First-principles data

| formula | symmetry | case | lab value | functional | remark | result |
|---|---|---|---|---|---|---|
| Ag$_{2}$AuS$_{2}$ | I4/mmm | - | - | GGA-PBEsol | - | lattice constant a 3.587 Å; lattice constant c 15.38 Å; density 8.001 g/cm³; mean distance to the nearest neighbour 2.399 Å; mean distance from Ag to its 4 nearest neighbours 2.537 Å |
| CuCoWTi | Pm | - | - | GGA-PBEsol | - | lattice constant a 5.679 Å; lattice constant b 3.159 Å; lattice constant c 5.890 Å; density 11.13 g/cm³; mean distance to the nearest neighbour 2.517 Å; β of the conventional cell 90.42 ° |
| ordered Ga$_{0.5}$Al$_{0.5}$Se$_{0.5}$S$_{0.5}$ | - | atomically thin sheet, parallel bilayer, Se-on-S stacking | - | HSE06+D3 | - | lattice constant a 3.662 Å; mean distance to the nearest neighbour 2.385 Å; height between the outermost atoms 13.31 Å; spacing of the two layers' centres 8.626 Å |
| CaCe3Se4 | Cmmm | - | - | GGA-PBEsol | - | lattice constant a 8.312 Å; lattice constant b 11.72 Å; lattice constant c 4.126 Å; density 6.412 g/cm³; mean distance to the nearest neighbour 2.914 Å; mean distance from Se to its 6 nearest neighbours 2.929 Å |
| SnMgSi$_{2}$O$_{6}$ | - | atomically thin sheet, parallel bilayer, Sn-on-Si stacking | - | HSE06+D3 | - | lattice constant a 4.744 Å; mean distance to the nearest neighbour 1.823 Å; height between the outermost atoms 10.40 Å; spacing of the two layers' centres 6.817 Å |
| Ru$_{3}$Mo$_{2}$Nb | P$\bar{6}$m2 | - | - | GGA-PBEsol | - | lattice constant a 2.762 Å; lattice constant c 13.30 Å; density 11.11 g/cm³; mean distance to the nearest neighbour 2.686 Å; mean distance from Ru to its 12 nearest neighbours 2.747 Å |
| AlCo$_{2}$Si$_{2}$ | P$\bar{3}$m1 | - | - | r²SCAN | - | lattice constant a 3.894 Å; lattice constant c 4.583 Å; density 5.547 g/cm³; mean distance to the nearest neighbour 2.270 Å; mean distance from Co to its 11 nearest neighbours 2.453 Å |
| ordered PtIn$_{1.5}$Ga$_{0.5}$ | Pn$\bar{3}$m | - | - | r²SCAN | - | lattice constant a 6.308 Å; density 10.64 g/cm³; mean distance to the nearest neighbour 2.731 Å; mean distance from Pt to its 8 nearest neighbours 2.731 Å |
| ditungsten boride | I4/mcm | - | a = 5.564 Å (tetragonal), density 17.14 g/cm³ (γ, tetragonal) | r²SCAN | - | lattice constant a 5.562 Å; lattice constant c 4.757 Å; density 17.09 g/cm³; mean distance to the nearest neighbour 2.381 Å; mean distance from W to its 15 nearest neighbours 2.761 Å |
| AlRu$_{2}$Nb | P4/mmm | - | - | r²SCAN | - | lattice constant a 4.306 Å; lattice constant c 3.138 Å; density 9.188 g/cm³; mean distance to the nearest neighbour 2.664 Å; mean distance from Al to its 8 nearest neighbours 2.664 Å |
| ZnAu$_{2}$Ni | P4/mmm | - | - | r²SCAN | - | lattice constant a 3.962 Å; lattice constant c 3.745 Å; density 14.63 g/cm³; mean distance to the nearest neighbour 2.726 Å; mean distance from Au to its 12 nearest neighbours 2.751 Å |
| A15 niobium-tin | Pm$\bar{3}$n | - | a = 5.292 Å (powder X-ray diffraction), density 8.92 g/cm³ (Cr3Si type, from X-ray cell, X-ray density) | r²SCAN | - | lattice constant a 5.302 Å; density 8.857 g/cm³; mean distance to the nearest neighbour 2.729 Å; mean distance from Sn to its 12 nearest neighbours 2.964 Å |
| C15 Co$_{2}$Nb | Fd$\bar{3}$m | - | a = 6.784 Å (X-ray powder diffraction) | r²SCAN | - | lattice constant a 6.672 Å; density 9.428 g/cm³; mean distance to the nearest neighbour 2.495 Å; mean distance from Nb to its 16 nearest neighbours 2.797 Å |
| dimanganese nitride | Pnnm | - | Mn2N (phase not stated): density 6.572 g/cm³ (X-ray density) | GGA-PBEsol | - | lattice constant a 4.320 Å; lattice constant b 4.680 Å; lattice constant c 2.758 Å; density 7.379 g/cm³; mean distance to the nearest neighbour 1.907 Å; mean distance from Mn to its 3 nearest neighbours 1.907 Å |
| silicon disulfide | - | atomically thin sheet, bilayer, one layer rotated by 180°, S directly above S | - | HSE06+D3 | - | lattice constant a 3.257 Å; mean distance to the nearest neighbour 2.289 Å; height between the outermost atoms 9.053 Å; spacing of the two layers' centres 6.444 Å |
| Mn$_{8}$Co$_{2}$PtFe | Pm | - | - | GGA-PBEsol | doubtful | lattice constant a 4.328 Å; lattice constant b 5.012 Å; lattice constant c 6.110 Å; density 10.13 g/cm³; mean distance to the nearest neighbour 2.431 Å; β of the conventional cell 90.52 ° |
| A15 Cr3Pt | Pm-3n | - | a = 4.706 Å (A15) | GGA-PBEsol | - | lattice constant a 4.617 Å; density 11.85 g/cm³; mean distance to the nearest neighbour 2.376 Å; mean distance from Pt to its 12 nearest neighbours 2.581 Å |
| NbTe2 | P-6m2 | - | NbTe2 (C2/m): density 7.6 g/cm³ | r2SCAN+D3(BJ) | - | lattice constant a 3.688 Å; lattice constant c 27.14 Å; density 7.232 g/cm³; mean distance to the nearest neighbour 2.794 Å; mean distance from Nb to its 6 nearest neighbours 2.796 Å |
| InCuAuNi | P4$_{2}$/mmc | - | - | r²SCAN | - | lattice constant a 4.245 Å; lattice constant c 6.564 Å; density 12.19 g/cm³; mean distance to the nearest neighbour 2.683 Å; mean distance from Ni to its 14 nearest neighbours 2.860 Å |
| ordered HfCuSn$_{0.5}$Si$_{0.5}$P | P$\bar{4}$m2 | - | - | r²SCAN | - | lattice constant a 3.677 Å; lattice constant c 9.478 Å; density 8.979 g/cm³; mean distance to the nearest neighbour 2.551 Å; mean distance from Hf to its 12 nearest neighbours 2.915 Å |
| AlPtCoMn | F$\bar{4}$3m | - | - | GGA-PBEsol | - | lattice constant a 5.911 Å; density 10.80 g/cm³; mean distance to the nearest neighbour 2.560 Å; mean distance from Al to its 8 nearest neighbours 2.560 Å |
| Co$_{2}$AsTe$_{2}$ | - | atomically thin sheet, parallel bilayer, Te-on-Co stacking | - | r2SCAN+D3(BJ) | - | lattice constant a 3.596 Å; mean distance to the nearest neighbour 2.451 Å; height between the outermost atoms 14.00 Å; spacing of the two layers' centres 8.698 Å |
| Hf2NiCu3Al2 | P3m1 | - | - | r²SCAN | - | lattice constant a 4.150 Å; lattice constant c 7.892 Å; density 9.317 g/cm³; mean distance to the nearest neighbour 2.515 Å; mean distance from Al to its 6 nearest neighbours 2.492 Å |
| SnGeTe2 | - | sheet, two layers, turned 180°, Sn over Ge | - | r2SCAN+rVV10 | - | lattice constant a 4.133 Å; mean distance to the nearest neighbour 2.857 Å; height between the outermost atoms 13.88 Å; spacing of the two layers' centres 8.427 Å |
| ZnTi$_{2}$N MAX phase | - | - | - | r²SCAN | - | lattice constant a 3.008 Å; lattice constant c 13.33 Å; density 5.568 g/cm³; mean distance to the nearest neighbour 2.255 Å; mean distance from Zn to its 12 nearest neighbours 2.907 Å |
| NiGdGe | P6$_{3}$/mmc | - | - | GGA-PBEsol | - | lattice constant a 4.166 Å; lattice constant c 7.210 Å; density 8.845 g/cm³; mean distance to the nearest neighbour 2.605 Å; mean distance from Ge to its 3 nearest neighbours 2.405 Å |
| MnP-type palladium monogermanide | Pnma | - | a = 5.782, b = 3.481, c = 6.259 Å (diffraction, on the paper's own axes) | r²SCAN | - | lattice constant a 5.797 Å; lattice constant b 3.544 Å; lattice constant c 6.282 Å; density 9.215 g/cm³; mean distance to the nearest neighbour 2.495 Å; mean distance from Pd to its 10 nearest neighbours 2.743 Å |
| SnInSrH | P3m1 | - | - | HSE | - | lattice constant a 4.669 Å; lattice constant c 5.244 Å; density 5.403 g/cm³; mean distance to the nearest neighbour 2.341 Å; mean distance from Sr to its 3 nearest neighbours 2.715 Å |
| TaSeS | Cm | - | - | r2SCAN+D3(BJ) | - | lattice constant a 24.91 Å; lattice constant b 3.422 Å; lattice constant c 5.917 Å; density 7.716 g/cm³; mean distance to the nearest neighbour 2.499 Å; β of the conventional cell 94.78 ° |
| Cr$_{2}$B$_{3}$ | Cmcm | - | a = 3.026, b = 18.115, c = 2.954 Å (diffraction, on the paper's own axes), density 5.6 g/cm³ (theoretical density) | GGA-PBEsol | - | lattice constant a 2.894 Å; lattice constant b 18.05 Å; lattice constant c 2.929 Å; density 5.922 g/cm³; mean distance to the nearest neighbour 1.900 Å; mean distance from Cr to its 7 nearest neighbours 2.183 Å |
| cubic antiperovskite Ca3GeO | Pm-3m | - | a = 4.728 Å (diffraction) | HSE | - | lattice constant a 4.717 Å; density 3.305 g/cm³; mean distance to the nearest neighbour 2.554 Å; mean distance from Ge to its 12 nearest neighbours 3.335 Å |
| GaRhV$_{6}$ | Pm$\bar{3}$ | - | - | r²SCAN | - | lattice constant a 4.752 Å; density 7.403 g/cm³; mean distance to the nearest neighbour 2.427 Å; mean distance from V to its 14 nearest neighbours 2.761 Å |